{"formula": "MnRhCoGe", "sg": "F4̄3m, #216", "case": "+2% axial strain along [111] at fixed cross-section", "xc": "v2-sregTM", "net magnetization [Bohr magnetons per atom]": 1.3, "experiment": "MnRhCoGe (LiMgPdSn-type (Y-type) cubic Heusler, F-43m): saturation moment per atom = 1.225 μB (5 K, vibrating sample magnetometry up to 50 kOe)"}
{"formula": "Hf3CrSe8", "sg": "P-3m1", "xc": "DFT (LDA)", "net magnetization [Bohr magnetons per atom]": 0.2}
{"formula": "MnIn₂SnO₆", "sg": "R3, #146", "xc": "r2SCAN-L", "net magnetization [Bohr magnetons per atom]": 0.5}
{"formula": "Ba3SrRh2O8", "sg": "P-3m1", "xc": "hybrid DFT (HSE06)", "net magnetization [Bohr magnetons per atom]": 0.1}
{"formula": "Y₂PdMn₃Ga₄", "sg": "P4̄m2, #115", "xc": "AM05", "net magnetization [Bohr magnetons per atom]": 1.0}
{"formula": "InCr₄NiSe₈", "sg": "F4̄3m, #216", "xc": "hybrid DFT (HSE06)", "remark": "doubtful", "net magnetization [Bohr magnetons per atom]": 0.8}
{"formula": "PuAl2", "sg": "Fd-3m", "xc": "DFT-PBEsol", "remark": "not the ground state", "net magnetization [Bohr magnetons per atom]": 1.8}
{"formula": "CuNiO₂", "sg": "R3̄m, #166", "xc": "r2SCAN+SOC", "net magnetization [Bohr magnetons per atom]": 0.3}
{"formula": "MnRe2O8", "sg": "P-3m1", "case": "+1.5% biaxial strain in the (0001) plane, other dimensions held", "xc": "OFR2", "remark": "not the ground state", "net magnetization [Bohr magnetons per atom]": 0.5}
{"formula": "Lu2IrCo", "sg": "P4/mmm", "xc": "hybrid DFT (HSE06)", "net magnetization [Bohr magnetons per atom]": 0.2}
{"formula": "Ta₂VSnSe₈", "sg": "P3m1, #156", "case": "[112̄0] axis strained uniaxially by -3%", "xc": "optB86b-vdW+SOC", "net magnetization [Bohr magnetons per atom]": 0.1}
{"formula": "CoPt7", "sg": "Fm-3m", "case": "spins ferromagnetic", "xc": "DFT (r2SCAN)", "remark": "doubtful", "net magnetization [Bohr magnetons per atom]": 0.5}
{"formula": "Co₄RhNiAl₆", "sg": "Imm2, #44", "case": "+1% axial strain along [001] at fixed cross-section", "xc": "DFT (r2SCAN)", "net magnetization [Bohr magnetons per atom]": 0.2}
{"formula": "UZn₂Ge₂", "sg": "I4/mmm, #139", "xc": "hybrid DFT (HSE06)", "net magnetization [Bohr magnetons per atom]": 0.5}
{"formula": "LiMgLa₂Co₂Si₄", "sg": "C222, #21", "xc": "DFT-PBEsol", "net magnetization [Bohr magnetons per atom]": 0.1}
{"formula": "Fe3Cu", "sg": "P4/mmm", "case": "on the lattice of Fe3Ir", "xc": "DFT (LDA)", "net magnetization [Bohr magnetons per atom]": 1.9}
{"formula": "Co₄Cu₃", "sg": "I4/mmm, #139", "case": "-3% axial strain along [100] at fixed cross-section", "xc": "hybrid DFT (HSE06)", "remark": "doubtful: the cells may be in different spin or electronic states, so their differences needn't come from the stated change", "net magnetization [Bohr magnetons per atom]": 1.1}
{"formula": "VZnGa", "sg": "P6₃/mmc, #194", "case": "under 3 GPa", "xc": "OFR2", "net magnetization [Bohr magnetons per atom]": 0.4}
{"formula": "FeCo2PtN", "sg": "P4/mmm", "case": "at 9 GPa", "xc": "DFT (r2SCAN)", "net magnetization [Bohr magnetons per atom]": 1.3}
{"formula": "PrVOSe₂", "sg": "C2/m, #12", "case": "-1% biaxial strain parallel to (001)", "xc": "DFT-PBEsol", "net magnetization [Bohr magnetons per atom]": 0.8}
{"formula": "Hf₃FeRh₂", "sg": "P4/mmm, #123", "case": "+1.2% biaxial strain parallel to (001)", "xc": "DFT-PBEsol", "remark": "doubtful", "net magnetization [Bohr magnetons per atom]": 0.1}
{"formula": "cubic CaCrO₃", "xc": "DFT (r2SCAN)", "remark": "not the ground state", "net magnetization [Bohr magnetons per atom]": 0.4}
{"formula": "Co21NiPt2", "sg": "Immm", "case": "at 3 GPa", "xc": "DFT-PBEsol", "net magnetization [Bohr magnetons per atom]": 1.5}
{"formula": "cubic BaFeO₃", "case": "+2.4% axial strain along [111] at fixed cross-section", "xc": "SCAN", "net magnetization [Bohr magnetons per atom]": 0.8, "experiment": "unstrained BaFeO3 (cubic perovskite, Pm-3m): saturation moment per atom = 0.7 μB (powder, in a saturating field, magnetisation)"}
{"formula": "CsCl-type TiAu", "case": "under 7.5 GPa", "xc": "r2SCAN+rVV10", "remark": "doubtful", "net magnetization [Bohr magnetons per atom]": 0.6}
{"formula": "MnIr₃O₈", "sg": "R3̄m, #166", "xc": "MS-B86bl", "net magnetization [Bohr magnetons per atom]": 0.2}
{"formula": "Tm₂O₂S", "sg": "P3̄m1, #164", "xc": "PBEsol+SOC", "net magnetization [Bohr magnetons per atom]": 0.7}
{"formula": "Fe₅Pt₃", "sg": "I4̄m2, #119", "case": "under 1.5 GPa", "xc": "DFT (r2SCAN)", "net magnetization [Bohr magnetons per atom]": 2.0}
{"formula": "RaCrS₂", "sg": "P4/nmm, #129", "case": "antiferromagnetic order between adjacent (100) planes", "xc": "HSE03", "net magnetization [Bohr magnetons per atom]": 0.0}
{"formula": "Co₂NiRuAl₄", "sg": "Pmm2, #25", "xc": "DFT-PBEsol", "net magnetization [Bohr magnetons per atom]": 0.0}
{"formula": "Co2AgPd", "sg": "P21/m", "case": "on the lattice of Co2NiPd", "xc": "hybrid DFT (HSE06)", "net magnetization [Bohr magnetons per atom]": 1.1}
{"formula": "Fe₂TlTe₃", "sg": "Cmcm, #63", "case": "↑↓↑↓ spin order", "xc": "MS0", "net magnetization [Bohr magnetons per atom]": 0.0}